Simulation summary

orthorhombic Au5Cr (Cmmm), -1.5% biaxial strain in the (001) plane by DFT (r2SCAN) -> maximum distance from Cr to its first-shell neighbors 2.905 Å
trigonal AsGa2InSb2 (P3m1), -1.2% biaxial strain in the (0001) plane by DFT (LDA) -> N(E) within ~0.2 eV of EF 0.090 states/eV per atom, energy relative to the unstrained structure 3.027 meV atom⁻¹, average in-plane normal stress (+ tensile, − compressive) -1.405 GPa
tetragonal Ag2CdSe4 (I4_1/a), at 6 GPa by DFT (LDA) (remark: doubtful: the gap is so narrow that the bands may be crossed or inverted) -> calculated electronic band gap 0.02 eV
6H-CSi, +3% biaxial strain in the (11-20) plane by DFT (PBEsol) -> average volume per atom 10.9 A^3/atom [experiment: unstrained CSi (6-layer polytype, P63mc): volume 10.36 Å³/atom (diffraction)]
rhombohedral AgF6Sb (R-3), at 6 GPa by HISS -> calculated electronic band gap 4.97 eV
rhombohedral OSc3 (R-3c) by r2SCAN+rVV10 -> calculated electronic band gap 0.00 eV
orthorhombic BiCu2Tl (Pmmn) by hybrid DFT (HSE06) -> E_f 0.12 eV/atom
cubic Laves phase Be2Cu by DFT (PBEsol) -> λep 0.172, mean free path of electrons at 300 K 28.04 nm
tetragonal O6TaVZr (P4_2nm) by PBEsol+DMFT -> maximum long-time d-shell magnetic moment in the paramagnetic phase 1.942 μB, largest unscreened (instantaneous) d-shell local moment 2.143 μB
rhombohedral OPSc2 (R-3m) by hybrid DFT (HSE06) (remark: without LO-TO splitting) -> highest Γ-point phonon frequency 425 1/cm
Nb3Rh (Pm-3n), -2% biaxial strain in the (111) plane by MS1 -> calculated electronic band gap 0.00 eV [experiment: unstrained Nb3Rh (Pm-3n): band gap 0 eV (a metal, no gap)]
monoclinic Co3FeNi2 (P2/m) by EAM (force field) -> average volume per atom 11.1 A^3/atom
rhombohedral CLiTi2 (R3m) by rMS-RPBEl -> E_f -0.37 eV/atom
monoclinic ordered P2Se0.5Te2.5 (C2/m) by DFT (r2SCAN) (remark: doubtful) -> N(E) within ~0.2 eV of EF 0.345 states/eV per atom
SrCaBi3 (C2/c) by hybrid DFT (HSE06) -> calculated electronic band gap 0.00 eV
trigonal S2Te2VW (P3m1) by HSE12 -> maximum local spin moment 1.272 μB